Calculated properties

[MACE-MPA-0 (machine-learned potential)] ZrMoSi4 (#3), (010) biaxial strain, ε = +1.6%: E(ε) − E(0) = 7.656 meV/atom, mean in-plane stress σ∥ (positive = tensile) = 4.974 GPa
[rev-vdW-DF2] h-boron nitride (#194) (remark: without LO-TO splitting): highest-frequency Γ mode without LO–TO splitting = 1346 cm⁻¹ [experiment: highest zone-centre phonon = 1370 cm⁻¹ (hexagonal, Lorentz oscillator parameters from literature infrared data)]
[r2SCAN+rVV10] Bi3TiTe6, two-dimensional crystal: magnetic moment = 0.10 Bohr magnetons per atom
[r²SCAN] Ba2SrSn3O9 (P4/mmm): V/N = 13.9 Å³/atom
[PBE+U] Eu2Mg7F18 (#2): magnetic moment = 0.52 Bohr magnetons per atom
[PET-OMAD-S (machine-learned potential)] K2Cu2SeTe (#99): V/N = 24.2 Å³/atom
[r²SCAN] BiTaCl8 (P2) (remark: doubtful: it includes the strain energy of another functional's geometry): E_form = -1.39 eV/atom
[GGA-PBE] monoclinic hafnia, under uniaxial strain of +3% in the [100] direction: a = 5.323 Å, unit-cell parameter b = 5.164 Å, unit-cell parameter c = 5.332 Å, density = 9.714 g/cc, nearest-neighbor distance averaged over all atoms = 2.105 Å, longest O–neighbour distance in the first coordination sphere = 2.269 Å [experiment: HfO2 (P21/c): a = 5.117, b = 5.175, c = 5.291 Å (on the paper's own axes); unstrained HfO2 (monoclinic, baddeleyite type, P21/c): density = 10.108 g/cm³ (298 K, X-ray density)]
[rev-vdW-DF2] WSeTe, two-dimensional crystal, uniaxial ε = +2.25% along the shortest lattice translation (remark: doubtful): valence band maximum below the vacuum level = 5.44 eV
[GGA-PBEsol] Hg2FI (I4mm): E_form = -0.71 eV/atom
[GLLB-SC] chlorargyrite (silver(I) chloride), (111) biaxial strain, ε = -1%: calculated E_gap = 2.38 eV [experiment: unstrained AgCl (Fm-3m): band gap = 3.25 eV (0 K, indirect)]
[GGA-PBEsol] Nb2CN (P-3m1): softest optical mode frequency at q = 0 (negative if unstable) = 171.7 cm⁻¹
[GGA-PBEsol] In3GaTe2Se2 (C2): d_min(Ga–first shell) = 2.448 Å, longest Ga–neighbour distance in the first coordination sphere = 2.655 Å
[CHGNet 0.3.0 (machine-learned potential)] Fe3ZnC (Pm-3m): V/N = 10.9 Å³/atom
[GGA-PBEsol] Y2InVO7 (#8): average In-site bond length (4 nearest neighbors) = 2.051 Å
[SevenNet-0 (machine-learned potential)] LiAgF2 (#166): single-crystal elastic constant C44 = 0.39 GPa, Poisson's ratio (Voigt–Reuss–Hill average) = 0.396